Computed values

[DFT-r2SCAN] Mg-La-In compound Mg4LaIn3 [P4/mmm]: theoretical Eg = 0.0 eV
[DFT-r2SCAN] V-Fe-Ni compound V2Fe3Ni3 [Pmmm] (remark: doubtful): enthalpy of formation = -0.1 eV per atom
[DFT-r2SCAN] TiNb3CN3 [P3m1], -2.4% uniaxial strain along [11-20]: theoretical Eg = 0.0 eV
[DFT-PBEsol] MgCd3TeSe3 [R3m]: bulk modulus B0 = 47 GPa
[DFT-r2SCAN] YScCO [P63mc]: crystallographic density Dx = 4.350 g/cm³, mean nearest-neighbour distance = 2.171 Å, lattice parameter a = 3.545 Å, c-axis length = 11.35 Å, average distance from the Sc site to the atoms in its nearest-neighbour shell = 2.062 Å
[DFT (LDA)] CaH2Se2 [P-3m1], on the lattice of CaH2S2: theoretical Eg = 2.3 eV
[DFT-r2SCAN] K2BaMnV2O8 [P-3m1], +2% biaxial strain in the (11-20) plane: lattice parameter a = 5.762 Å, c-axis length = 7.505 Å, crystallographic density Dx = 3.916 g/cm³, mean nearest-neighbour distance = 1.960 Å, shortest bond length from V to its first coordination sphere = 1.686 Å, maximum distance from V to its first-shell neighbors = 1.737 Å [experiment: unstrained K2BaMnV2O8 (P-3m1): a = 5.734, c = 7.386 Å (293 K, diffraction)]
[DFT-HSE06] V-Ir-Rh compound V2IrRh [Cmmm], +5.4% shear strain between [100] and [001]: theoretical Eg = 0.0 eV
[DFT-PBEsol] cubic perovskite CsMnCl3, +1.5% biaxial strain in the (001) plane: maximum spin magnetic moment on a single atom = 4.325 Bohr magnetons, magnetocrystalline anisotropy energy (MAE, easy axis positive) = -0.003 meV atom⁻¹, magnetocrystalline anisotropy energy density (positive for an easy axis) = -0.017 MJ/m³, orbital moment of the most magnetic element = 0.004 Bohr magnetons, strain energy Es = 2.137 meV atom⁻¹, mean biaxial stress (tension positive) = 0.967 GPa
[WC] calcium lanthanum palladium arsenide CaLaPd2As2 [P-3m1], -2.25% biaxial strain in the (0001) plane: electronic DOS in a window of about ±0.2 eV centered on the Fermi energy = 0.239 states/eV per atom
[mTASK] scandium indium gallium nitride ScIn2Ga2N5 [Imm2]: theoretical Eg = 1.6 eV
[DFT-PBEsol] hafnium zinc oxide Hf2ZnO [Cmcm]: average volume per atom = 15 Å3/atom